DFT results

compound, symmetry, case, theory, volume [Å³ per atom], experimental value
tantalum phosphide, "I41md, no. 109", -, PBEsol, 15, -
BaSrS2O8, "P-3m1, no. 164", -, SevenNet-0 (machine-learned potential), 18, -
Nb2Cu3Ti, P63/mmc, -, MACE-MPA-0 (machine-learned potential), 15, -
niobium tetrafluoride, "I4/mmm, no. 139", -, r²SCAN+D3(BJ), 13, -
MnZn, "P4/mmm, no. 123", -, PBEsol, 13, MnZn (Pm-3m): volume 14.47 Å³/atom (diffraction)
Pb4SnSTe4, "I4/mmm, no. 139", -, HSE06, 33, -
Cd4Hg2SeSTe4, "C222, no. 21", -, Stillinger-Weber (force field), 31, -
Ga3AlNP3, R3m, -, r2SCAN, 18, -
BaHgAsF, "P4/nmm, no. 129", at p = 4.5 GPa, WC, 20, -
Pb3Si13, "R3m, no. 160", uniaxial strain ε = +3% along [0001], r2SCAN, 24, -
Pb3Si4C5, "P3m1, no. 156", -, PBEsol, 16, -
Ba3Zn4Ge2, "C2/m, no. 12", -, PET-MAD-S 1.6 (machine-learned potential), 28, -
La3Au2Ga2, "C2/m, no. 12", -, r2SCAN, 27, -
Cs2CrBr6, "Fm-3m, no. 225", uniaxial strain ε = +2% along [110], PBEsol, 32, -
C7H7BrN2O, "P-1, no. 2", -, r²SCAN+D3(BJ), 10, "volume 10.96 Å³/atom (295 K, diffraction)"
Zr4N5, "I4/m, no. 87", -0.8% (001) biaxial strain, PET-OMAD-S (machine-learned potential), 13, -